CsFeMoO5 (P2_1) by HSE → calculated band gap E_g 4.13 eV
Au2SbI (C2/m) by r2SCAN+rVV10 → cell volume per atom 27.8 Å³/atom
V2O3 (Pbca) by r2SCAN+U → net spin moment 0.00 μB per atom
TiCo2Pt (P4/mmm) by r²SCAN → formation energy from the elements -0.49 eV atom⁻¹
TiFeSi (Pnma), double counting: fixed, bands: pbesol, kelvin: 600 by PBEsol+DMFT at 600 K with a fixed double counting, paramagnetic → DMFT-calculated electronic gap of the paramagnet 0.0 eV, DMFT quasiparticle mass enhancement m*/m_b 1.30, linear specific-heat coefficient γ (DMFT, per f.u.) 3.0 mJ/(mol K²), largest long-lived local moment along one axis in paramagnetic DMFT 0.10 μ_B, largest single-axis instantaneous local moment from dynamical mean-field theory 1.68 μ_B
PdC (P3) by r2SCAN+rVV10 → cell volume per atom 11.9 Å³/atom
Na2Cu3O4 (Pnma) by r2SCANh (remark: the magnetic order is undecided) → net spin moment 0.11 μB per atom
chalcopyrite ZnGeAs2 by r²SCAN → modulus of rigidity 44 GPa, Young's modulus E 109 GPa
Co4Sn5 (Pnma) by r²SCAN → formation energy from the elements 0.07 eV atom⁻¹
CoSn2O2F3 (C2/m) by r2SCAN+U+rVV10 (remark: the magnetic order is undecided) → largest atomic magnetic moment 2.68 μ_B, saturation magnetisation μ_0M_s 0.00 T, abs(P(E_F)) 0.00 %, energy gain of the FM state over the most stable alternative spin configuration -4 meV per magnetic atom
NdNi2SbO6 (C2/m) by r2SCAN+U+rVV10 → cell volume per atom 13.1 Å³/atom
FeTiN (P4/nmm) by r²SCAN → cell volume per atom 10.5 Å³/atom
SrGa2Sn3 (Pnma) by r²SCAN → cell volume per atom 28.0 Å³/atom
RbFeSiO4 (P31c) by r2SCAN+U → modulus of rigidity 27 GPa, Young's modulus E 69 GPa
CoNi (Pmma) by r²SCAN → net spin moment 1.32 μB per atom [expt.: CoNi (alloy, Fm-3m): saturation moment per atom = 1.235 μB (magnetic induction)]
CaCrSb (Pnma) by r2SCAN+rVV10 → incompressibility 57 GPa